Computed values

- Nb2Co4O9 (P-3c1): PBE0 (remark: in its own antiferromagnetic order) net spin moment 0.00 Bohr magnetons per atom
- A15 PbNb3: DFT (PBE) net spin moment 0.00 Bohr magnetons per atom
- Li3NiCoMnO6 (C2): r2SCAN+rVV10 (remark: in its own antiferromagnetic order) net spin moment 0.00 Bohr magnetons per atom
- half-Heusler MnPtSn (F-43m): DFT (PBE) net spin moment 1.23 Bohr magnetons per atom [experiment: saturation moment per atom 1.17 μB (C1b)]
- cubic perovskite MnTlCl3: r2SCAN+D3 (remark: D3 may have made this false; in its own antiferromagnetic order) net spin moment 0.00 Bohr magnetons per atom
- TiCo2Si (Fm-3m): BLYP net spin moment 0.50 Bohr magnetons per atom [experiment: net moment 0.49 μB/atom (at 5 K, by SQUID magnetometry, on a polycrystal)]
- perovskite MnNaF3: BEEF-vdW (remark: in its own antiferromagnetic order) net spin moment 0.00 Bohr magnetons per atom
- Ba2CoWO6 (Fm-3m): DFT-LDA (remark: in its own antiferromagnetic order) net spin moment 0.00 Bohr magnetons per atom [experiment: saturation moment per atom 0.21 μB (in a saturating field, 1.6 K, pulsed-field magnetization)]
- Bi2Fe4O9 (Pbam): LAK (remark: in its own antiferromagnetic order) net spin moment 0.00 Bohr magnetons per atom
- Nowotny chimney-ladder Mn15Si26: r2SCAN+D4 net spin moment 0.02 Bohr magnetons per atom
- Mg2EuSb2 (P-3m1): BLYP net spin moment 1.40 Bohr magnetons per atom [experiment: saturation moment per atom 1.4 μB (trigonal CaAl2Si2-type, single crystal, in a saturating field, 1.8 K, isothermal magnetization up to 5.5 T)]
- orthoferrite FeTmO3: r2SCANh (remark: in its own antiferromagnetic order; 4f moments left out) net spin moment 0.00 Bohr magnetons per atom
- Re2Cd2O7 (Fd-3m): revTPSS net spin moment 0.00 Bohr magnetons per atom
- ilmenite TiFeO3 (R-3): optB88-vdW net spin moment 0.80 Bohr magnetons per atom
- modified-fluorite RuO2: DFT-LDA net spin moment 0.00 Bohr magnetons per atom
- CuMnO2 (C2/m): BLYP (remark: in its own antiferromagnetic order) net spin moment 0.00 Bohr magnetons per atom
- FeSb2O4 (P42/mbc): B3LYP (remark: in its own antiferromagnetic order) net spin moment 0.00 Bohr magnetons per atom
- CeTl2P2S7 (P21/c): r2SCAN+D4 net spin moment 0.08 Bohr magnetons per atom
- siderite (FeCO3) (R-3c): HSEsol (remark: in its own antiferromagnetic order) net spin moment 0.00 Bohr magnetons per atom
- GaMnNi2 (Fm-3m): vdW-DF2 net spin moment 1.03 Bohr magnetons per atom [experiment: saturation moment per atom 1.05 μB]
- FeLiPO4 (Pnma): PBE+D3 (remark: D3 may have made this false; in its own antiferromagnetic order) net spin moment 0.00 Bohr magnetons per atom [experiment: saturation moment per atom 0.6286 μB (orthorhombic olivine, single crystal, in a saturating field, 5 K, pulsed-field magnetization)]
- perovskite MnRbF3 (Pm-3m): PBE0 (remark: in its own antiferromagnetic order) net spin moment 0.00 Bohr magnetons per atom
- L12 Pt3Co: DFT-LDA net spin moment 0.65 Bohr magnetons per atom [experiment: saturation moment per atom 0.7 μB]
- Ni12LaB6 (Cmc21): HSEsol net spin moment 0.02 Bohr magnetons per atom
- D03 Fe3Si: LAK net spin moment 1.91 Bohr magnetons per atom [experiment: saturation moment per atom 1.27 μB (D0_3, 6.5 K, bulk, prepared at 800 C)]
- WNiBa2O6 (Fm-3m): r2SCAN+D4 (remark: in its own antiferromagnetic order) net spin moment 0.00 Bohr magnetons per atom
- α-Mn2O3 (Pbca): DFT (PBEsol) net spin moment 0.08 Bohr magnetons per atom
- tetragonal Ni3P: r2SCAN+rVV10 net spin moment 0.00 Bohr magnetons per atom
- Y5Pb3 (P63/mcm): rev-vdW-DF2 net spin moment 0.00 Bohr magnetons per atom
- α-Gd: LAK net spin moment 7.93 Bohr magnetons per atom [experiment: saturation moment per atom 7.63 μB (low-temperature saturation magnetization)]
- VYbO4 (I41/amd): vdW-DF-cx net spin moment 0.17 Bohr magnetons per atom
- cementite (Fe3C) (Pnma): BEEF-vdW net spin moment 1.50 Bohr magnetons per atom [experiment: saturation moment per atom 1.2 μB (cementite, 291 K, average per Fe atom at 18 C)]